{"compound": "SiC", "space_group": "Pnnm, orthorhombic", "method": "DFT-r2SCAN", "electronic permittivity by r2SCAN": 6.56, "experiment": "SiC (phase not stated): electronic permittivity 6.7 (table mostly at 300 K)"}
{"compound": "GeAs", "space_group": "P6_3/mmc, hexagonal", "method": "HSE06+D3", "formation energy [eV per atom]": 0.0}
{"compound": "YHfZr4GeNbO16", "space_group": "P-42m", "system": "(110) surface", "method": "DFT-r2SCAN", "surface energy [J/m²]": 2.0}
{"compound": "HfZrO2", "space_group": "P321", "method": "DFT-r2SCAN", "density [g/cm³]": 9.90, "energy above competing phases [meV/atom]": 42, "cohesive energy [eV/atom]": 7.28, "states at Fermi level [per eV per atom]": 0.02}
{"compound": "Sr2Ba3Ge2N6", "space_group": "C2/c, monoclinic", "method": "Meep, on r2SCAN with the gap of HSE06", "wire-grid extinction ratio at 193 nm [dB]": 55.4, "wire-grid transmittance at 193 nm [%]": 28}
{"compound": "Sn2YLaO7", "space_group": "Imma, orthorhombic", "system": "(101) surface", "method": "DFT-r2SCAN", "remark": "may be polar", "surface energy [J/m²]": 1.6}
{"compound": "Cu2LaO4", "space_group": "Pmmm, orthorhombic", "method": "r2SCAN+U", "density [g/cm³]": 5.84, "energy above competing phases [meV/atom]": 48}
{"compound": "GaMgLi", "space_group": "P4/nmm, tetragonal", "system": "(111) surface", "method": "DFT-r2SCAN", "remark": "perhaps lowered by a distortion", "surface energy [J/m²]": 0.5}
{"compound": "HfAlMn2SiN5", "space_group": "P2_1, monoclinic", "system": "temperature: 300, grain: 20, mass of: Hf, mass: 40.0", "method": "Boltzmann equation in PET-OMat, on a structure that the potential relaxed and DFT didn't, with Hf's mass set to 40", "mean width of the phonons, as a share of their frequency, at 300 K by the Boltzmann equation in a learned potential, with one element's mass changed [%]": 0.92, "share of the lattice thermal conductivity that is tunnelling between modes at 300 K by the Boltzmann equation in a learned potential, with one element's mass changed [%]": 1.84, "share of the heat-carrying phonons' scattering that is by four-phonon collisions at 300 K by the Boltzmann equation in a learned potential, with one element's mass changed [%]": 5.2, "free path beyond which half of the heat is carried at 300 K by the Boltzmann equation in a learned potential, with one element's mass changed [nm]": 100.5}
{"compound": "ordered CuTa0.5Nb0.5O3", "space_group": "C2, monoclinic", "method": "r2SCAN+U with the gap of HSE06, with independent particles", "film's extinction coefficient k at 193 nm": 1.12, "film's refractive index n at 193 nm": 2.18}
{"compound": "Mg2FeGaAl2O8", "space_group": "Imm2", "system": "temperature: 300", "method": "DFT-HSE06", "share of the heat-carrying phonons' scattering that is by four-phonon collisions at 300 K by the Boltzmann equation in HSE06 [%]": 2.3, "free path beyond which half of the heat is carried at 300 K by the Boltzmann equation in HSE06 [nm]": 107.1}
{"compound": "Ba2PbBiO6", "space_group": "C2/m", "system": "(101) surface", "method": "DFT-r2SCAN", "surface energy [J/m²]": 0.7}
{"compound": "Y3C2", "space_group": "P-3m1", "system": "(0001) surface", "method": "r2SCAN+D4", "surface energy [J/m²]": 0.6}
{"compound": "double perovskite WCa3O6", "system": "(001) surface", "method": "DFT-r2SCAN", "surface energy [J/m²]": 1.1}
{"compound": "6R-CaSi2", "method": "DFT-r2SCAN", "resistivity at 300 K [μΩ cm]": 27, "experiment": "resistivity 56 μΩ cm (6-layer polytype, single crystal, 295 K)"}
{"compound": "Ga3In2O7", "space_group": "R-3m, rhombohedral", "system": "(0001) surface", "method": "DFT-r2SCAN", "remark": "perhaps lowered by a distortion", "surface energy [J/m²]": 1.2}
{"compound": "TlSb2O6", "space_group": "P-31m", "system": "(0001) surface", "method": "r2SCAN+rVV10", "remark": "perhaps lowered by a distortion", "surface energy [J/m²]": 0.2}
{"compound": "IrSnO4", "space_group": "Cmmm, orthorhombic", "method": "DFT-r2SCAN", "density [g/cm³]": 9.04, "energy above competing phases [meV/atom]": 94, "cohesive energy [eV/atom]": 4.94}
{"compound": "SiTe2O8", "space_group": "P21", "method": "DFT-HSE06", "net magnetic moment [μB per atom]": 0.0}
{"compound": "Al3MgSi6", "space_group": "Pmma, orthorhombic", "method": "time-dependent r2SCAN", "main peak of electron energy loss by TDDFT [eV]": 15.7}
{"compound": "Re2BeO8", "space_group": "P-3m1, trigonal", "method": "DFT-HSE06", "theoretical least direct gap [eV]": 5.07}
{"compound": "In4CaNaN4", "space_group": "P2/m, monoclinic", "system": "(20-3) surface", "method": "r2SCAN+rVV10", "surface energy [J/m²]": 0.9}
{"compound": "AlN", "space_group": "F-43m, cubic", "system": "temperature: 300", "method": "DFT-HSE06", "lattice thermal conductivity along c at 300 K by the Boltzmann equation in HSE06 [W/(m K)]": 313.60, "experiment": "AlN (P63mc): thermal conductivity 170 W/(m K) (packaging ceramic)"}
{"compound": "MoAs", "space_group": "P-6m2, hexagonal", "system": "spin-orbit: if heavy", "method": "phonons alone in r2SCAN, at 300 K", "phonon-limited resistivity at 300 K [μΩ cm]": 14.51, "mean free path of electrons at 300 K in r2SCAN, with any correction for spin-orbit coupling [nm]": 9.3}
{"compound": "LaPt3Se4", "space_group": "Pm-3n", "method": "DFT-r2SCAN", "density [g/cm³]": 9.85, "energy above competing phases [meV/atom]": 84, "cohesive energy [eV/atom]": 4.80, "states at Fermi level [per eV per atom]": 0.40}
{"compound": "BiZn2Sb3", "space_group": "P2_1/c, monoclinic", "system": "(100) surface", "method": "DFT-r2SCAN", "surface energy [J/m²]": 0.3}
{"compound": "TaAg3S4", "space_group": "Pnma, orthorhombic", "method": "r2SCAN+rVV10", "density [g/cm³]": 5.90, "energy above competing phases [meV/atom]": 18, "cohesive energy [eV/atom]": 4.28}
{"compound": "Hf4Cr3K2Si3O24", "space_group": "C2, monoclinic", "method": "DFT-r2SCAN", "formation energy [eV per atom]": -2.8}
{"compound": "Ni2GeO4", "space_group": "Pnma, orthorhombic", "method": "r2SCAN+U", "volume [Å³ per atom]": 11}
{"compound": "GaTlSi2O6", "space_group": "P1, triclinic", "method": "DFT-r2SCAN", "volume [Å³ per atom]": 15}
{"compound": "α-V2Pb3O8", "space_group": "C2, monoclinic", "method": "r2SCAN+U", "shear modulus [GPa]": 22, "Young's modulus [GPa]": 56}
{"compound": "CaYSi4", "space_group": "I-4m2", "method": "DFT-r2SCAN", "ratio of the second-greatest to the greatest of the three principal plasma energies": 1, "share of sunlight that a flat surface absorbs [%]": 41, "transmittance of daylight through a film 10 nm thick [%]": 26, "plasmonic quality −ε1/ε2 at 250 nm": 0.43, "reflectance at 250 nm [%]": 49, "contrast of the reflectance between polarisations at 250 nm [points]": 9}